Computed values

Crystal	Symmetry	Case	experiment	Method	Remark	Result
silver indium ditelluride	P-4m2, #115	-	AgInTe2 (I-42d): highest zone-centre phonon = 168 cm⁻¹ (far-infrared reflectivity)	PBEsol	without LO-TO splitting	maximum zone-center phonon frequency (no LO-TO splitting) 171 cm-1
Ga4N2AsSb	Pmm2	-	-	vdW-DF	-	ΔHf -0.09 eV atom⁻¹
titanium(IV) oxide	Pna2₁, #33	keeping the GeO₂ lattice	unstrained TiO2 (rutile, P42/mnm): highest zone-centre phonon = 826 cm⁻¹ (Raman-active B2g mode)	PET-MAD-S 1.6 (machine-learned potential)	without LO-TO splitting	maximum zone-center phonon frequency (no LO-TO splitting) 909 cm-1
LaPdGa	Imm2, #44	-	-	PBEsol	-	bulk elastic modulus 85 GPa